Computed values

Compound; Space group; measured; Functional; Atomic volume [A^3/atom]
Al3Ga2AsSb4; Cm; -; r²SCAN+D3(BJ)-ATM; 27.5
indium antimonide (InSb); -; volume = 33.85 Å³/atom (diffraction); MACE-MPA-0 (machine-learned potential); 36.1